Computed values

LDA predicts that Ca3Mn2O7 (space group Cmc21) (+1.5% uniaxial strain along [001]) has a net magnetization of 0.50 μB/atom.

GGA-PBEsol predicts that tetragonal MnNiAl2 (space group No. 123) has a net magnetization of 0.50 μB/atom. Experimentally, Ni0.5Mn0.5Al (alloy, Pm-3m) has a saturation moment per atom of 0.385 μB (4 K, vibrating sample magnetometry).

GGA-PBEsol gives monoclinic KFeSe2 (space group No. 15) ((001) in-plane biaxial strain of +1.5%) a net magnetization of 0.00 μB/atom.

GGA-PBE predicts that orthorhombic FeCoNi2 (space group No. 25) (ε_biax = -3% in the (001) plane, all other strains zero) has a net magnetization of 1.32 μB/atom.

PBE+U predicts that monoclinic AgCoHf2F11 (space group No. 12) has a net magnetization of 0.20 μB/atom.

LDA predicts that trigonal H2CoO2 (space group No. 164) has a net magnetization of 0.60 μB/atom.

GGA-PBE predicts that orthorhombic MnCoNi6 (space group No. 25) (uniaxial [001] strain of +3%) has a net magnetization of 1.09 μB/atom.

GGA-PBEsol predicts that FeNiBi2 (space group Cmmm) (+1.2% uniaxial strain along [100]) has a net magnetization of 0.62 μB/atom.

r²SCAN predicts that orthorhombic Cs3Ni2O4 (space group No. 22) has a net magnetization of 0.03 μB/atom.

GGA-PBE predicts that cubic tricobalt tetraoxide (pressure: 3 GPa) has a net magnetization of 0.00 μB/atom.

r²SCAN predicts that tetragonal Ba3Ni2O5F2 (space group No. 139) has a net magnetization of 0.17 μB/atom.

GGA-PBEsol gives hexagonal CeZn5 (space group No. 191) ((11-20) in-plane biaxial strain of -1.2%) a net magnetization of 0.08 μB/atom.

GGA-PBEsol gives cubic MgNiCr4O8 (space group No. 216) (ε_biax = +3.6% in the (111) plane, all other strains zero) (remark: doubtful: a reported test of magnetic order or of stability may not show what is said of it) a net magnetization of 0.93 μB/atom.

GGA-PBE predicts that 2H-barium manganese trioxide (space group No. 194) has a net magnetization of 0.60 μB/atom.

rSCAN predicts that monoclinic RhCo2 (space group No. 12) has a net magnetization of 1.56 μB/atom.

RPBE predicts that monoclinic ordered TiCl1.5I1.5 (space group No. 6) has a net magnetization of 0.00 μB/atom.